Simulation summary

1. NbRu2Fe (P4/mmm), (110) surface, 8.8 Å film: HSE06 net magnetic moment 1.15 μB/atom
2. SrMnZrN$_3$ (P2$_1$/m): r2SCAN net magnetic moment 0.43 μB/atom
3. SrFeSn$_3$ (Fmm2): PBEsol net magnetic moment 0.24 μB/atom
4. neodymium cobalt arsenide (NdCo2As2) (I4/mmm, #139): r2SCAN net magnetic moment 1.01 μB/atom
5. TiVCoAl, (110) film, approx. thickness 8 Å, Ga instead of the outermost Al: r2SCAN (remark: doubtful) net magnetic moment 0.75 μB/atom
6. Zr$_3$FeCo$_2$Ga$_3$ (P$\bar{6}$2m): LDA net magnetic moment 0.05 μB/atom
7. Sc$_2$IrCo (110) (Fm$\bar{3}$m), t$_{film}$ = 11.1 Å: BEEF-vdW net magnetic moment 0.11 μB/atom
8. FeCoNi$_4$ (Pmm2): HSE06 net magnetic moment 1.36 μB/atom
9. SrLaCo (100) (Cmcm), t$_{film}$ = 5.9 Å: r2SCAN (remark: doubtful: a label or description may not fit the structure that was computed) net magnetic moment 0.34 μB/atom
10. ZrMnGe (010) (Pnma), t$_{film}$ = 3.7 Å: vdW-DF-C09 net magnetic moment 0.89 μB/atom
11. Ba$_2$ScTiO$_6$ (Fm$\bar{3}$m): PBEsol (remark: doubtful: two programs disagree under PBEsol) net magnetic moment 0.07 μB/atom
12. Ni$_3$AgAl$_4$ (11$\bar{2}$0) (R3m), t$_{film}$ = 4.1 Å: PBEsol (remark: doubtful: the cells may differ in a second way, such as a distortion that only some of them made, so their differences needn't come from the stated change) net magnetic moment 0.22 μB/atom
13. Cs$_4$RuO$_4$, (010) film, ~13 Å thick, indexed on the ordered crystal's axes, outermost O replaced by S: r2SCAN (remark: doubtful: the cells may differ in a second way, such as a distortion that only some of them made, so their differences needn't come from the stated change) net magnetic moment 0.15 μB/atom
14. Mn3Cu4Ge2, (10-10) film, about 12 Å thick (on the ordered crystal's own axes), with Ni for the outermost Cu: r2SCAN net magnetic moment 1.30 μB/atom
15. Fe$_2$Pd$_8$Ag, (100) film, ~13 Å thick, indexed on the ordered crystal's axes, outermost Fe replaced by Ru: OFR2 net magnetic moment 0.42 μB/atom
16. VRuCoGa (P4mm): HSEsol net magnetic moment 0.29 μB/atom; vs experiment: VRuCoGa (alloy, Pm-3m): saturation moment per atom = 0.21 μB (5 K, VSM magnetisation isotherm up to 40 kOe)
17. Mn5Ga6 (Immm), (001) surface, 17.7 Å film: PBEsol net magnetic moment 1.17 μB/atom
18. MnGa$_2$O$_4$ (010) (C2/m), t$_{film}$ = 4.5 Å: HSE06 (remark: not the ground state) net magnetic moment 0.71 μB/atom
19. GdNbO4 (I41/a), (001) surface, 11.0 Å film: r2SCAN net magnetic moment 1.17 μB/atom
20. UCu$_2$Si$_2$ (P4/nmm): PBEsol net magnetic moment 0.43 μB/atom; vs experiment: UCu2Si2 (I4/mmm): saturation moment per atom = 0.31 μB (single crystal, 4.2 K, magnetisation)
21. CaFe$_2$Si$_2$ (101) (I4/mmm), t$_{film}$ = 10.8 Å: rMS-RPBEl net magnetic moment 0.77 μB/atom
22. Ti$_5$Zn$_4$Al (110) (P4/mmm), t$_{film}$ = 7.9 Å: HSE06 (remark: doubtful) net magnetic moment 0.65 μB/atom
23. CoCu$_2$ (11$\bar{2}$0) (P$\bar{6}$m2), t$_{film}$ = 7.4 Å: HSEsol net magnetic moment 0.65 μB/atom
24. MnCu$_4$S$_5$ (I$\bar{4}$): vdW-DF2 net magnetic moment 0.10 μB/atom